First-principles data

At the PBEsol level, TaNbGe (P3m1) shows a wavenumber of the lowest-lying optical phonon at the Brillouin zone centre (negative if imaginary) of 133.2 cm-1, a ρab (phonon-limited, 300 K) of 27.40 μΩ·cm, a c-axis ρe-ph at room temperature of 28.19 μΩ·cm, an electron-phonon interaction constant lambda of 0.568 and an electron MFP at room temperature of 6.099 nm. According to LDA, Ti3InN4 (Pm-3m) has a formation enthalpy of -1.35 eV atom⁻¹. At the PBEsol level, Al3PAs2 (I-4m2) shows a density ρ of 3.282 g/cm^3, a mean distance to the closest neighbouring atom of 2.420 angstrom, an a-axis length of 3.970 angstrom, a cell length c of 16.80 angstrom and an avg. NN distance at the As site (4 neighbors) of 2.449 angstrom. According to PBE0@PBE, BeCdSSe (P3m1) (-2.25% biaxial strain in the (0001) plane) has a computed smallest valence-to-conduction band gap at the same k-point of 2.369 eV. Experimentally, Ag (Fm-3m) at ambient pressure has an electron–phonon coupling constant of 0.1 (empirical, from tunnelling, Tc and specific heat). At the r2SCAN level, Ag (at 20 GPa) shows an electron-phonon interaction constant lambda of 0.092 and an electron MFP at room temperature of 73.64 nm. According to LDA, perovskite Ti3AlC has a volume of 13.8 Å3/atom. As measured, KTaO3 (Pm-3m) has a band gap of 3.6 eV (powder, diffuse reflectance absorption spectroscopy). At the HSE06 level, KTaO3 (Pm-3m) shows a computed band gap of 3.50 eV. At the PBEsol level, B3 BeS (at 3 GPa) shows a reciprocal of the direction-averaged inverse hole effective mass of 0.446 m_e, a polycrystalline shear modulus in the Voigt-Reuss-Hill approximation of 68.44 GPa, a Young's modulus (Voigt–Reuss–Hill average) of 169.7 GPa, an elastic modulus C11 of 172.8 GPa and an elastic modulus C12 of 76.74 GPa. At the PBE level, Ge2SiC (P-4m2) (-1.5% biaxial strain in the (001) plane) shows a computed band gap of 0.00 eV. At the PET-OMAD-S (machine-learned potential) level, YRu2Ge2 (I4/mmm) (remark: without LO-TO splitting) shows a maximum zone-center phonon frequency (no LO-TO splitting) of 293 cm-1. At the PBEsol level, C15 ZrZn2 (Fd-3m) (-3% uniaxial strain along [001]) (remark: doubtful: the k-mesh, or the interpolation on it, may be too coarse) shows an electron-phonon interaction constant lambda of 0.718. Experiment gives Rb (Im-3m) at ambient pressure a bulk modulus of 3.06 GPa. According to PBEsol, body-centered cubic Rb (at 4 GPa) has an incompressibility of 14 GPa. At the PBE level, ZrAl (P4/mmm) shows a volume of 19.3 Å3/atom. According to HSE06, AlB3N4 (P-43m) (+2.25% shear strain between [110] and [001]) has a computed band gap of 4.83 eV. As measured, CoAl (Pm-3m) at ambient pressure has a band gap of 0 eV (metallic, no gap). At the AM05 level, β-CoAl (at 3 GPa) shows a computed band gap of 0.00 eV. Experimentally, unstrained PbS (Fm-3m) has a volume of 25.91 Å³/atom (150 K, diffraction). At the PBEsol level, B1 PbS (-1.5% biaxial strain in the (111) plane) shows a volume of 25.3 Å3/atom. At the PBE level, ordered Zr0.75Ti0.25N (Pm-3m) shows an electronic density of states near the Fermi level (within about 0.2 eV) of 0.387 states/eV per atom. At the PBEsol level, LuRu2Si2 (I4/mmm) (remark: without LO-TO splitting) shows a maximum zone-center phonon frequency (no LO-TO splitting) of 432 cm-1. At the LDA level, CdCl2-type CdBr2 (+4.5% uniaxial strain along [11-20]) (remark: doubtful) shows a reciprocal of the direction-averaged inverse hole effective mass of 1.093 m_e. According to GLLB-SC, ScAl2N3 (P3m1) (+2% uniaxial strain along [0001]) has an electron effective mass of 1.27 m_e. At the PBEsol level, Ti2CuAl (P4/mmm) shows a density ρ of 5.281 g/cm^3, a mean distance to the closest neighbouring atom of 2.695 angstrom, an a-axis length of 3.812 angstrom, a cell length c of 4.031 angstrom and an avg. NN distance at the Ti site (12 neighbors) of 2.748 angstrom. According to HSE06@PBE, rock-salt CsF (at 2 GPa) has a computed smallest valence-to-conduction band gap at the same k-point of 7.568 eV. At the LDA level, body-centered cubic Ba (+1.2% uniaxial strain along [111]) shows a basal-plane resistivity scaling figure of merit (ρ0λ) of 21.31 10⁻¹⁶ Ω m², a ρ0λ along c of 21.57 10⁻¹⁶ Ω m², an energy difference ΔE with respect to the unstrained lattice of 0.858 meV atom⁻¹ and a uniaxial stress (tension positive) of 0.439 GPa. According to PBEsol, AgAl3 (Pm-3m) (remark: without LO-TO splitting) has a maximum zone-center phonon frequency (no LO-TO splitting) of 286 cm-1.